Within r²SCAN+D3(BJ)+SOC, Zr2Al3 (Fdd2) is found to have a formation energy per atom of -0.6 eV/atom. Experimentally, it has a formation enthalpy of -298 kJ/mol (orthorhombic Al3Zr2 type (oF40), 298 K, solution calorimetry in liquid Al).
Within DFT (LDA), LiRhSe2 (No. 166) is found to have a formation energy per atom of -0.7 eV/atom.
Within DFT-HSE06, FeRu2Co3Ga6 (No. 12) is found to have a formation energy per atom of -0.1 eV/atom.
Within MACE-MPA-0 (machine-learned potential), Sc3Al3P2O6 (No. 12) is found to have a formation energy per atom of -2.4 eV/atom.
AuNiP (No. 129) was studied in revTPSS, where its formation energy per atom equals -0.1 eV/atom.
ScSb3S6 (R-3) was studied in rev-vdW-DF2 (remark: doubtful: it includes the strain energy of another functional's geometry), where its formation energy per atom equals -0.7 eV/atom.
Within DFT-r2SCAN, MnAlPb (No. 62) is found to have a formation energy per atom of 0.2 eV/atom.
Within LAK, LaBi2O4Br (No. 123) (remark: doubtful: it includes the strain energy of another functional's geometry) is found to have a formation energy per atom of -2.2 eV/atom.
Within MACE-MPA-0 (machine-learned potential), HfSi2GeS8 (No. 35) is found to have a formation energy per atom of -0.4 eV/atom.
Within DFT-PBEsol, RuNi2AgAl4 (No. 123) is found to have a formation energy per atom of -0.5 eV/atom.
Within DFT-PBEsol, PbZnSn2Se4 (No. 47) is found to have a formation energy per atom of -0.4 eV/atom.
Within DFT-HSE06, Cd3Mn3Se4Te2 (No. 156) (remark: not the ground state; doubtful: it includes the strain energy of another functional's geometry) is found to have a formation energy per atom of -0.8 eV/atom.